Simulation summary

## MgMn2NbO6 (space group P1)
vdW-DF-cx results
electron effective mass m*: 2.64 m₀

## Sc6AsP2Sb3 (space group C2/m)
r²SCAN results
lattice parameter along the a axis: 6.824 Å
b lattice parameter: 11.81 Å
cell length c: 6.988 Å
volumetric mass density: 4.812 g/cm3
average nearest-neighbor distance: 2.750 Å
lattice parameter β (conventional cell): 109.0 °

## NaLaZr2O6 (space group R3), [1-100] axis strained uniaxially by -0.75%
HSE06+BSE results
remark: doubtful
binding energy of the lowest Q = 0 exciton: 0.657 eV
spectral position of the lowest-energy bright exciton: 5.016 eV
RI at 589 nm (incl. excitons): 2.176

## ordered Ta0.75Nb0.25N (space group Imm2), +0.5% biaxial strain parallel to (010)
r²SCAN results
distance from niobium to the furthest atom in its first coordination sphere: 2.248 Å
strain perpendicular to the (010) plane: -0.173 %

## As3SeS2Cl3 (space group P1), P1-type order, 33% pairs of dissimilar atoms
PET-OMat-S (machine-learned potential) results
remark: doubtful: it includes the strain energy of another functional's geometry
formation energy from the elements: -0.4 eV/atom

## TiPo (space group P6_3/mmc)
r2SCAN+SOC results
remark: doubtful: the average over energy may be far from the value at the Fermi level itself, and can even change the other way
density of states within about 0.2 eV of the Fermi energy: 0.687 states/eV per atom

## HfZr2TaSe8 (space group P2/m), +0.8% uniaxial strain along [100]
rev-vdW-DF2 results
average volume per atom: 24 Å3/atom

## SrBi2O6 (space group P-31m)
r²SCAN results
median energy of optical excitations: 7.607 eV

## HfVAg (space group P4/nmm)
r²SCAN results
density of states within about 0.2 eV of the Fermi energy: 0.954 states/eV per atom

## ordered In0.75Ga0.25As0.5Sb0.5 (space group Pmm2), [010] axis strained uniaxially by +0.5%
PET-OMat-S (machine-learned potential) results
average volume per atom: 32 Å3/atom

## K2Ti4O9 (space group C2/m), at 4 gigapascals
DD-r2SCANH results
computed band gap Eg: 5.9 eV
experiment: K2Ti4O9 (C2/m) at ambient pressure: band gap 3.54 eV (optical absorption edge)

## ordered Sn0.5Ge0.5Se (space group Pm), [010] axis strained uniaxially by +1.5%
rev-vdW-DF2 results
remark: doubtful
electron effective mass m*: 0.24 m₀

## Ti5Zn2 (space group C2/m)
r²SCAN results
⟨d⟩ from the Zn site to its 12 NNs: 2.836 Å

## Zr3Pt4Sb4 (space group I-42m)
r²SCAN results
electron effective mass m*: 0.41 m₀

## TiCrAlC (space group P-3m1)
GGA-PBEsol results
density of states within about 0.2 eV of the Fermi energy: 0.469 states/eV per atom

## BaMoS4 (space group I4_1/a), +1.6% biaxial strain parallel to (001)
HSE results
strain perpendicular to the (001) plane: -1.685 %

## BaGa2GeO6 (space group R-3)
HSE results
computed band gap Eg: 5.2 eV

## TiNi4Au (space group F-43m)
MACE-MPA-0 (machine-learned potential) results
average volume per atom: 13 Å3/atom

## TaTiPt10 (space group C2/m)
r²SCAN results
⟨d⟩ from the Ta site to its 12 NNs: 2.767 Å

## CuNi3Au3In3 (space group P3m1)
SevenNet-l3i5 (machine-learned potential) results
lowest optical phonon frequency at Γ (imaginary shown as negative): 37.56 cm-1

## TaNb2WSe8 (space group Imm2)
LDA results
remark: doubtful: it includes the strain energy of another functional's geometry
formation energy from the elements: -0.8 eV/atom

## RuIn3 (space group P4_2/mnm)
r²SCAN results
lattice parameter along the a axis: 7.022 Å
cell length c: 7.298 Å
volumetric mass density: 8.224 g/cm3
average nearest-neighbor distance: 2.669 Å
experiment: a = 7.003, c = 7.247 Å (diffraction)

## Fe2Ni12GaGe (space group I4/mmm)
GGA-PBEsol results
volumetric mass density: 9.213 g/cm3
average nearest-neighbor distance: 2.459 Å
lattice parameter along the a axis: 4.968 Å
cell length c: 13.99 Å
⟨d⟩ from the Ge site to its 12 NNs: 2.495 Å

## Hf4B3C (space group Pm-3m)
GGA-PBEsol results
remark: doubtful: two programs disagree under PBEsol
k at 589 nm: 2.820

## Hf9Ta2NbO3 (space group P-3m1), [0001] axis strained uniaxially by -0.75%
PBEsol+DMFT results
max. long-lived d moment (PM state): 0.129 μB
largest instantaneous d-shell moment m_inst: 1.747 μB
mass enhancement factor: 1.018

## ZrAu4 (space group I4/m), +2% biaxial strain parallel to (001)
r2SCAN+SOC results
average volume per atom: 18 Å3/atom

## EuMgBi2 (space group I4/mmm)
v2-sregTM results
remark: doubtful: the average over energy may be far from the value at the Fermi level itself, and can even change the other way
density of states within about 0.2 eV of the Fermi energy: 1.319 states/eV per atom
spin polarisation of the electronic states near the Fermi level: 90.23 %

## In3S4 (space group Fd-3m)
r²SCAN results
lattice parameter along the a axis: 11.05 Å
volumetric mass density: 4.651 g/cm3
average nearest-neighbor distance: 2.588 Å
smallest first-neighbour distance of indium: 2.554 Å
distance from indium to the furthest atom in its first coordination sphere: 2.674 Å
experiment: a = 10.724 Å (diffraction)

## Ti7In4 (space group R-3m)
LDA results
remark: doubtful
maximum atom-resolved spin moment: 0.000 μB

## Sr3CdPtO6 (space group R-3c)
r²SCAN results
computed band gap Eg: 2.7 eV

## Fe3Co3PdNi5 (space group Pmm2), at 8 gigapascals
r²SCAN results
total magnetic moment per atom: 1.5 μB/atom

## Ag2MnTeO6 (space group R3)
r²SCAN results
onset energy of strong light absorption (abs. coeff. 10/μm): 1.906 eV
R at 589 nm: 26.89 %
n(589 nm): 2.978
k at 589 nm: 0.684
n(193 nm): 1.633
k at 193 nm: 0.863